Simulation summary

Ba4RhAu (space group C2/m) | PBEsol | atomic volume 43 Å^3/atom
IrAg7 (space group Fm-3m), under 3 GPa | PBEsol | atomic volume 16 Å^3/atom
B2 CoGa | CHGNet 0.3.0 (machine-learned potential) | atomic volume 12 Å^3/atom [observed: volume = 11.92 Å³/atom (diffraction)]
Pb2STe (space group P2/m) | HSE06 | atomic volume 31 Å^3/atom
KBiSSe (space group Cm) | HSE06 | atomic volume 29 Å^3/atom
Ti8Co3Cu (space group C222) | PBEsol | atomic volume 14 Å^3/atom
CaNa2Se2 (space group P-3m1) | PET-OMAD-S (machine-learned potential) | atomic volume 25 Å^3/atom
NiCr2SnO6 (space group R3) | r2SCAN | atomic volume 10 Å^3/atom
RaCd2P2 (space group P-3m1) | PBEsol | atomic volume 26 Å^3/atom
Pd5PtSn8 (space group P2/m) | r2SCAN | atomic volume 21 Å^3/atom
Na2Lu2SbCl5 (space group I4/mmm), under 1 GPa | r2SCAN+D3(BJ) | atomic volume 27 Å^3/atom
Ni4AuIn (space group C2/m) | vdW-DF-C09 | atomic volume 13 Å^3/atom
Na2AgBiS4 (space group P4/n), P-4-type order, 33% pairs of dissimilar atoms | r2SCAN | atomic volume 23 Å^3/atom
C6H10Br2HgN2S4 (space group P-1), under 3 GPa | rVV10 | atomic volume 12 Å^3/atom [observed: C6H10Br2HgN2S4 (P-1) at ambient pressure: volume = 14.02 Å³/atom (293 K, diffraction)]
NbRuMo6 (space group P4/mmm) | r2SCAN | atomic volume 16 Å^3/atom
Sc2Ni2Zn (space group Immm), under 2 GPa | PBEsol | atomic volume 15 Å^3/atom
MgLa2CrO6 (space group R-3) | r2SCAN | atomic volume 12 Å^3/atom
MgCd2Hg2Se5 (space group R3m) | HSE06 | atomic volume 29 Å^3/atom
SrLu2HfO6 (space group R-3), +2% isotropic strain within the (0001) plane | r2SCAN | atomic volume 15 Å^3/atom
TiNiGe (space group P-6m2) | PBEsol | atomic volume 13 Å^3/atom
Pb3SnSe4 (space group I4/mmm) | r2SCAN | atomic volume 29 Å^3/atom
Mg2SiO4 (space group P-3m1) | SevenNet-l3i5+D3(BJ) (machine-learned potential) | atomic volume 10 Å^3/atom [observed: Mg2SiO4 (Pnma): volume = 10.37 Å³/atom (diffraction)]
PdSe2 (space group Pa-3) | r2SCAN+D3(BJ) | atomic volume 20 Å^3/atom [observed: PdSe2 (Pbca): volume = 21.20 Å³/atom (diffraction)]
KBi2NbSe6 (space group C2/m) | SevenNet-l3i5 (machine-learned potential) | atomic volume 31 Å^3/atom